marcasite FeTe2 (space group Pnnm) | vdW-DF-cx | spin magnetic moment of Fe 0.00 μB
BaFe2Se3 (space group Pnma, orthorhombic) | AM05 | spin magnetic moment of Fe 2.06 μB [experiment: ordered moment 2.75 μB (for Fe, at 5 K, by neutron diffraction, on a powder)]
bcc elemental iron (space group Im-3m, cubic) | r²SCAN | spin magnetic moment of Fe 2.81 μB [experiment: ordered moment 2.2 μB (for Fe, neutron scattering)]
Fe2Ge3 (space group P-4c2) | PBE | spin magnetic moment of Fe 0.00 μB
szomolnokite (FeSO4·H2O) (space group C2/c) | vdW-DF2 | spin magnetic moment of Fe 3.35 μB
FeTe2O5Br (space group P21/c, monoclinic) | LDA (remark: it relaxed far from the starting structure) | spin magnetic moment of Fe 3.41 μB [experiment: ordered moment 4.02 μB (single crystal, for Fe, amplitude of incommensurate modulated moment, combined 1.8 K and 5 K data, neutron diffraction)]
strontium iron arsenide (space group I4/mmm, tetragonal) | MS2 | spin magnetic moment of Fe 2.54 μB [experiment: ordered moment 1.01 μB (for Fe, in the slightly orthorhombic phase below 205 K, at 1.5 K, by neutron diffraction, on a powder)]
rhombohedral BiFeO3 (space group R3c) | rVV10 | spin magnetic moment of Fe 3.44 μB [experiment: ordered moment 3.8 μB (for Fe, approximate)]